First-principles data

At the DFT-PBE level, Ru3Sb in Pm-3m (on the lattice of Ni3Sb) (remark: doubtful) shows a mean Fermi speed of 2.989 10⁵ m/s.

According to DFT-PBEsol, rhombohedral AgNaFBr in R3m has a formation energy of -1.36 eV atom⁻¹.

According to optB88-vdW, CdHgSe2 in P3m1 (+1.2% uniaxial strain along [1-100]) has a total energy per atom referenced to zero strain of 0.410 meV atom⁻¹ and a σ (uniaxial, tension positive) of 0.378 GPa.

According to DFT (LDA), Ga2TeSe in P63mc has a bulk elastic modulus of 30 GPa.

According to DFT (r2SCAN), tetragonal MgSnN₂ (magnesium tin nitride) in I4̄2d has a volume per atom of 13.9 Å3/atom.

According to DFT-PBEsol, trigonal Sc₂InGaO₆ (scandium indium gallium oxide) in P3̄m1 (+2% isotropic strain within the (0001) plane) has a total energy per atom referenced to zero strain of 11.04 meV atom⁻¹ and a mean biaxial stress (tension positive) of 7.249 GPa.

At the DFT-PBE level, cobalt blue (Al₂CoO₄) shows a magnetic moment of 0.00 μ_B/atom.

According to WC, hexagonal Hg-Ga compound Hg₂Ga in P6̄2m has an electronic DOS in a window of about ±0.2 eV centered on the Fermi energy of 0.380 states/eV per atom.

According to DFT-PBE, orthorhombic Pb₂ZrTiO₆ (lead zirconium titanium oxide) in Pmm2 (uniaxial [001] strain of -1%) (remark: doubtful) has an average electron effective mass of 1.12 mₑ.

According to DFT-PBEsol, rhombohedral InAsNi₂O₆ in R3 has a formation energy of -1.13 eV atom⁻¹.

At the SevenNet-0 (machine-learned potential) level, monoclinic Ni₃PdGe₄ (nickel palladium germanide) in Pm shows a formation energy of -0.34 eV atom⁻¹.

At the DFT-PBEsol level, orthorhombic Sn₃GeO₈ in Cmmm (remark: doubtful: it includes the strain energy of another functional's geometry) shows an E − E(Pmm2 ordering) of -12.64 meV atom⁻¹.

According to PET-OMAD-S (machine-learned potential), tetragonal MoGaAs (molybdenum gallium arsenide) in I4mm has a volume per atom of 14.9 Å3/atom.

At the r2SCAN+rVV10 level, VW3Se4Te4 in P3m1 shows a largest local magnetic moment (spin contribution) of 1.022 μB.

According to DFT (r2SCAN), orthorhombic Cu-Sn compound CuSn₄ in Ccce (+3% (010) biaxial strain, out-of-plane dimension fixed) (remark: doubtful) has an electronic DOS in a window of about ±0.2 eV centered on the Fermi energy of 0.449 states/eV per atom and a total energy per atom referenced to zero strain of 18.96 meV atom⁻¹.

At the PBEsol0 level, orthorhombic Ga₃P₂As in Imm2 shows a computed lowest direct band-gap energy E_dir of 2.861 eV.

At the DFT-PBE level, orthorhombic YScGaN₃ (yttrium scandium gallium nitride) in Imm2 shows a volume per atom of 12.2 Å3/atom.

According to LDA (VWN), cubic AlSb (at the lattice parameters of GaSb) (remark: doubtful) has an average electron effective mass of 0.07 mₑ. Measurements on unstrained AlSb (F-43m) find an electron mass of 0.3 m_e (mean value).

At the DFT-PBE level, monoclinic In-Au-Sn compound In₃AuSn in Cm (uniaxial [010] strain of -1%) shows a volume per atom of 26.4 Å3/atom.

At the MACE-MPA-0 (machine-learned potential) level, trigonal Sn₂Si₅Ge in P3m1 (uniaxial [112̄0] strain of -1%) shows a total energy per atom referenced to zero strain of 0.677 meV atom⁻¹ and a σ (uniaxial, tension positive) of -0.880 GPa.

According to vdW-DF2, tetragonal Sr₂TiBiO₆ (strontium titanium bismuth oxide) in P4/mmm has a volume per atom of 15.4 Å3/atom.

According to DFT-PBE, marcasite-type RuAs₂ (+3% isotropic strain within the (001) plane) has a lattice parameter a of 5.650 Å, a unit-cell parameter b of 6.428 Å, a c of 2.968 Å, a density ρ of 7.731 g/cc, an average nearest-neighbor distance of 2.529 Å and a minimum distance from Ru to its nearest neighbors of 2.529 Å. Experimentally, RuAs2 (Pnnm) has a = 5.41, b = 6.17 Å (on the paper's own axes). Experimentally, unstrained RuAs2 (anduoite (marcasite type), Pnnm) has a density of 8.25 g/cm³.

According to DFT-PBE, monoclinic K₃GaSe₃ (potassium gallium selenide) in P2₁/c has a volume per atom of 32.7 Å3/atom.

At the MACE-MPA-0 (machine-learned potential) level, monoclinic ScIn₃O₆ (scandium indium oxide) in Cm shows a volume per atom of 13.4 Å3/atom.

According to HSE06@PBE, hexagonal GeSe in P6₃mc (at p = 2 GPa) has a computed lowest direct band-gap energy E_dir of 1.409 eV. In the lab, GeSe (orthorhombic layered, Pnma) at ambient pressure shows a smallest direct gap of 1.21 eV (300 K, photoreflectance).

According to PBE+D3(BJ), WMo3S6Se2 in P3m1 has a hole effective mass (harmonic mean over directions) of 1.185 mₑ.

At the GLLB-SC level, monoclinic InGaS₃ (indium gallium sulfide) in C2/m (-2% isotropic strain within the (100) plane) shows a computed band gap of 2.11 eV. When unstrained InGaS3 (P61) is measured, the band gap is 2.73 eV (imaging spectroscopic ellipsometry).

At the DFT-PBE level, tetragonal GaGeTaO₆ in P4₂nm (at p = 7.5 GPa) shows a volume per atom of 10.4 Å3/atom.

At the PET-OMat-S (machine-learned potential) level, hexagonal Mn₂SeTe in P6̄m2 (-2.4% isotropic strain within the (0001) plane) shows a volume per atom of 20.5 Å3/atom.

At the rev-vdW-DF2 level, trigonal W₄S₃Se₄Te in P3m1 shows a computed lowest direct band-gap energy E_dir of 0.772 eV.

According to DFT-PBE, cubic Ni-Pt compound NiPt in Pm3̄m has a volume per atom of 13.3 Å3/atom.

At the DFT (r2SCAN) level, monoclinic HfW₂Ti₅C₈ (hafnium tungsten titanium carbide) in C2/m ([010]–[001] shear strain: +2.25%) shows an average nearest-neighbor distance of 2.159 Å, a minimum distance from C to its nearest neighbors of 2.136 Å and a longest C–neighbour distance in the first coordination sphere of 2.255 Å.